Computed values

| crystal | space group | case | expt. | method | remark | result |
|---|---|---|---|---|---|---|
| MgGeO3 | C2/m | In substituting for Ge, 25% In | - | r²SCAN | - | cell spin magnetic moment 1 μ_B; maximum atom-resolved spin moment 0.478 μ_B |
| PtSeTe | P3m1 | sheet, 4 layers | - | r²SCAN | - | electronic DOS in a window of about ±0.2 eV centered on the Fermi energy 0.275 states/eV per atom |
| zincblende CdO | - | (110) surface plane, 10.6 Å thick | - | PBE | - | ionization energy 5.66 eV |
| AlAs | - | (110) surface plane, 12.2 Å thick | - | PBE | - | average distance from each atom to its closest neighbor 2.464 Å; height difference between the highest and lowest nuclei in the film 10.60 Å; shortest nearest-neighbor distance 2.446 Å |
| RbSrCl3 | Cmcm | - | - | PBE | - | static relative permittivity 7.1 |
| SrSi2 | P4332 | Ge substituting for Si, 1 in 16 | - | r²SCAN | - | calculated gap between the highest occupied and lowest unoccupied levels 0.017 eV |
| ordered Hf0.75Zr0.25N | Pm-3m | - | - | rev-vdW-DF2 | doubtful: it includes the strain energy of another functional's geometry | ΔH_mix relative to HfN (Fm-3m) and ZrN (Fm-3m) 1.806 meV atom⁻¹ |
| F6TiTl2 | P-3m1 | - | a = 5.961, c = 4.856 Å (powder X-ray diffraction) | r²SCAN | - | volumetric mass density 6.531 g/cm³; average distance from each atom to its closest neighbor 2.107 Å; a-axis length 5.923 Å; c-axis lattice parameter 4.776 Å; mean Tl–neighbor distance (12 nearest neighbors) 3.014 Å |
| ordered Mg0.5Zn0.5O | R3m | (11-20) surface plane, 4.9 Å thick | - | PBE | - | EA 3.47 eV |
| cubic Br3CsPb | Pm-3m | - | - | HSE06@PBE | - | calculated electronic band gap 1.98 eV |
| ordered W0.5Mo0.5S2 | - | substitutional vanadium on the Mo site in a sheet, in-plane strain εxx = εyy = +2%, 25% V | - | PBE | - | work function φ 5.80 eV |
| CsI | - | slab cut parallel to the (001) plane, ca. 12 Å thick, outermost cesium exchanged for silver | - | PBE+D3 | - | ionization energy 6.43 eV |
| GeSi7Ta2W2 | Cm | substitutional As on the Ge site (As_Ge), sublattice concentration 1/4 | - | PBEsol | - | electronic DOS in a window of about ±0.4 eV centered on the Fermi energy 0.237 states/eV per atom |
| rutile HfO2 | - | - | HfO2 (phase not stated): band gap 5.6 eV (approximate, gate dielectric) | HSE06@PBE | - | calculated electronic band gap 5.70 eV |
| GaAl3N4 | P3m1 | C substituting for N (site 4 of 4), under +3% of biaxial strain in the (0001) plane, 25% C | - | LDA | - | calculated gap between the highest occupied and lowest unoccupied levels 0.000 eV |
| cubic AlN | F-43m | - | AlN (wurtzite, P63mc): formation enthalpy -1.65 eV/atom (300 K) | MACE-MPA-0+D3(BJ) (machine-learned potential) | - | heat of formation -1.54 eV atom⁻¹ |
| AsGeSe | - | neutral Ge-on-As antisite defect (Ge_As) in a sheet, 24-atom simulation cell | - | PBE+D3(BJ) | - | calculated widest DOS gap near the Fermi level EF 1.121 eV; calculated gap between the highest occupied and lowest unoccupied levels 0.304 eV |
| CdSeTeZn | R3m | (11-20) surface plane, 8.6 Å thick | - | PBEsol | - | ionization energy 5.47 eV |
| MoSe2TaTe2 | P-6m2 | neutral Mo-on-Ta antisite defect (Mo_Ta), 24-atom simulation cell | - | rev-vdW-DF2 | - | average outward breathing displacement of the defect's nearest neighbours -0.056 Å; maximum atomic displacement in the host lattice 0.135 Å |
| C3NbTaTi | Imm2 | - | - | rev-vdW-DF2 | - | electronic DOS in a window of about ±0.2 eV centered on the Fermi energy 0.326 states/eV per atom |
| CCsNS | Pnma | (100) surface plane, 4.1 Å thick | - | r²SCAN | - | ionization energy 6.08 eV |
| Al3IrRh2 | C2/m | substitutional Sn on the Al site (Sn_Al) (next to 2 Ir and 6 Rh), sublattice concentration 1/12 | - | TPSS | - | electronic DOS in a window of about ±0.4 eV centered on the Fermi energy 0.356 states/eV per atom |
| BAs | P63/mmc | sheet, 3 layers | - | rev-vdW-DF2 | - | ionization energy 5.14 eV |
| CaF2 | P42/mnm | - | CaF2 (Fm-3m): volume 13.50 Å³/atom (100 K, diffraction) | PBE | - | volume 16.4 Å³ per atom |
| R8 Ge | R-3 | neutral Ge vacancy (site 1 of 2), 32-atom cell, from the pure elements | - | rev-vdW-DF2 | doubtful: it includes the strain energy of another functional's geometry | E_f 1.16 eV |
| C3Ta3Ti | R3m | substitutional Nb on the Ta site (Nb_Ta) (site 1 of 3), sublattice concentration 1/12 | - | LDA | - | substitution energy 0.08 eV |
| HfN3VZr | P3m1 | substitutional Ti on the Zr site (Ti_Zr), sublattice concentration 1/4 | - | SCAN | doubtful: the cells may differ in a second way, such as a distortion that only some of them made, so their differences needn't come from the stated change | electronic DOS in a window of about ±0.4 eV centered on the Fermi energy 0.421 states/eV per atom |
| ordered HgS0.5Te0.5 | P3m1 | (11-20) surface plane, 6.6 Å thick | - | PBEsol | - | EA 4.28 eV |
| Li2N2Sn | P-3m1 | (11-20) surface plane, 8.1 Å thick | - | PBEsol | - | ionization energy 4.32 eV |
| Al4RhRu3 | Im-3m | neutral Al-on-Rh antisite defect (Al_Rh), 32-atom simulation cell | - | WC | doubtful | electronic DOS in a window of about ±0.4 eV centered on the Fermi energy 0.634 states/eV per atom |
| AsBrCuGa | R3m | (11-20) surface plane, 8.1 Å thick | - | PBE | - | average distance from each atom to its closest neighbor 2.372 Å; height difference between the highest and lowest nuclei in the film 6.843 Å; shortest nearest-neighbor distance 2.308 Å |
| MgSc4In2HfO12 | C2 | - | - | PBE | - | mean Sc–neighbor distance (4 nearest neighbors) 2.045 Å; mean In–neighbor distance (4 nearest neighbors) 2.074 Å |